Task: estimate the GGA-PBEsol result for the (100) facet of Ga2AlAsSb2 [No. 119] (t_film = 5.3 Å).
Answer: surface formation energy 0.28 J/m2

Q: What does GGA-PBE give for the (100) facet of manganese arsenide (MnAs) [No. 62] (t_film = 5.4 Å)?
A: The E_vac − E_F is 4.62 eV.

Q: What does HSE06 give for the (11-20) facet of Al2NP [No. 156] (t_film = 3.5 Å)?
A: The theoretical bandgap is 3.58 eV.

Task: estimate the GGA-PBEsol result for a Bi-for-Te substitution in a sheet of MoSTe (1 of 12 replaced).
Answer: theoretical largest spacing between adjacent energy levels near the Fermi level 1.070 eV and theoretical HOMO-LUMO energy gap ΔE_HL 0.000 eV

Task: estimate the PBE0@PBE result for the (001) facet of aluminum tantalate (AlTaO4) [No. 12] (t_film = 12.4 Å).
Answer: conduction band minimum below the vacuum level 2.07 eV

Task: estimate the AM05 result for the (110) facet of ordered InTe0.5Se0.5 [No. 123] (t_film = 15.3 Å).
Answer: E_vac − E_F 4.24 eV

Q: What does r²SCAN+rVV10 give for an atomically thin sheet of ordered W0.5Mo0.5O3 [No. 26] (layer count 2) (remark: doubtful)?
A: The IP is 9.13 eV.

Q: What does GGA-PBEsol give for the (11-20) surface of In3PAs2 [P3m1] (6.4 Å film)?
A: The theoretical smallest valence-to-conduction band gap at the same k-point is 0.783 eV.
Experiment gives bulk In3PAs2 (alloy, F-43m) a band gap of 0.7 eV (0 K, transmission edge and photoluminescence).

Task: estimate the r²SCAN result for a Hf-for-Nb substitution in TiNbCuAl5 [No. 123] (1 of 4 replaced).
Answer: D(E) averaged from about 0.4 eV below to about 0.4 eV above E_F 0.641 states/eV per atom

Q: What does GGA-PBEsol give for Pd4S [P-421c]?
A: The V/N is 14.4 A^3/atom.

Task: estimate the optB88-vdW result for a sheet of SnGe3S2Se2 [Pm] (1 layer) (remark: doubtful).
Answer: IP 5.04 eV

Task: estimate the GGA-PBE result for the (100) surface of GeSiO4 [Pmn21] (7.0 Å film).
Answer: theoretical bandgap 1.08 eV

Task: estimate the r²SCAN result for a neutral Ge self-interstitial in magnesium germanium nitride (MgGeN2) [No. 160] (28-atom cell, μ_i = μ_i(pure element)).
Answer: ΔE_f 4.27 eV

Q: What does PET-OMat-S (machine-learned potential) give for CrFeTe2 [No. 156]?
A: The stiffness matrix element C44 is 30.73 GPa.

Task: estimate the PBE+D3(BJ) result for an atomically thin sheet of ordered Zr0.5Ti0.5SSe [No. 6] (layer count 2).
Answer: E_vac − E_F 5.43 eV

Q: What does rev-vdW-DF2 give for I-copper tungsten sulfide?
A: The theoretical bandgap is 1.44 eV.
As measured, it has an optical gap of 2.1 eV (roughly, at an unstated temperature, by diffuse reflectance, on a powder).

Q: What does WC give for K2Pb3P [R-3m] (remark: doubtful)?
A: The D(E) averaged from about 0.4 eV below to about 0.4 eV above E_F is 0.420 states/eV per atom.

Q: What does r²SCAN give for neutral antisite C on the N sublattice in Zr3CN [No. 148] (30-atom supercell)?
A: The average outward movement of the atoms coordinating the defect site is 0.017 Å and the largest displacement of a host atom is 0.028 Å.

Task: estimate the WC result for the (010) facet of InSc2N3 [No. 71] (t_film = 9.1 Å) (remark: doubtful: it includes the strain energy of another functional's geometry).
Answer: surface formation energy 1.10 J/m2

Q: What does LDA give for Hf4C3N [No. 221]?
A: The D(E) averaged from about 0.4 eV below to about 0.4 eV above E_F is 0.177 states/eV per atom and the energy of mixing ΔE_mix (reference states: HfN and HfC, both in space group Fm-3m) is -51.95 meV per atom.

Task: estimate the PBE+D3(BJ) result for neutral H at an interstitial site in ordered GaSe0.875S0.125 [No. 1] (32-atom supercell).
Answer: largest displacement of a host atom 0.520 Å

Task: estimate the GGA-PBEsol result for the (001) surface of Pt [Fm-3m] (15.7 Å film).
Answer: surface formation energy 2.21 J/m2
Measurements on Pt (Fm-3m) find a mean surface energy of 2.28 J/m² (at the melting point).

Q: What does r²SCAN give for SrCu2N2 [No. 10]?
A: The D(E) averaged from about 0.2 eV below to about 0.2 eV above E_F is 0.628 states/eV per atom, the Voigt–Reuss–Hill shear modulus is 50.87 GPa and the VRH-averaged elastic modulus E is 126.8 GPa.

Task: estimate the optB88-vdW result for the neutral Ti vacancy in TiPdSi2 [No. 26] (32-atom cell, μ_i = μ_i(pure element)) (remark: doubtful: it includes the strain energy of another functional's geometry).
Answer: ΔE_f 1.30 eV